Simulation summary

Formula & Symmetry & Case & Method & Remark & Result & experiment \\
\hline
monoclinic InSe & - & (001) biaxial strain, ε$_{∥}$ = +3.6%, ε$_{⊥}$ = 0 & PBE+D3(BJ) & - & m$_{h}$* (harmonic average over directions) 0.251 m₀; energy relative to the unstrained structure 23.65 meV per atom; average in-plane stress (tensile positive) 3.750 GPa & unstrained InSe (3-layer polytype, R3m): hole mass = 0.73 m_e (in the basal plane, photoluminescence of acceptor levels) \\
SnGeSSe & Pmc21 & +1% biaxial strain in the (001) plane & rev-vdW-DF2 & - & m$_{h}$* (harmonic average over directions) 0.357 m₀; energy relative to the unstrained structure 1.090 meV per atom; average in-plane stress (tensile positive) 0.799 GPa & - \\
PbSnSeTe & R3m & - & DFT (r2SCAN) & doubtful & m$_{h}$* (harmonic average over directions) 0.095 m₀ & - \\
Rb4Si2GeCS2 & Cm & - & PBEsol+D3(BJ) & doubtful & m$_{h}$* (harmonic average over directions) 1.678 m₀ & - \\
ordered Ga$_{0.125}$Al$_{0.875}$N & P3m1, No. 156 & pressurized to 4.5 GPa & DFT (LDA) & - & m$_{h}$* (harmonic average over directions) 0.784 m₀ & - \\
Ga3 N7 Sc4 & Cm, No. 8 & fixed Sc$_{4}$In$_{3}$N$_{7}$ cell & DFT (PBEsol) & - & m$_{h}$* (harmonic average over directions) 0.465 m₀ & - \\
ordered HTa$_{0.5}$Nb$_{0.5}$O$_{3}$ & R3, No. 146 & - & DFT (PBE) & - & m$_{h}$* (harmonic average over directions) 1.023 m₀ & - \\
ordered Li$_{4}$Si$_{0.5}$Ge$_{0.5}$O$_{4}$ & Amm2, No. 38 & uniaxial [010] strain of +0.8% & GLLB-SC & doubtful & m$_{h}$* (harmonic average over directions) 3.333 m₀ & - \\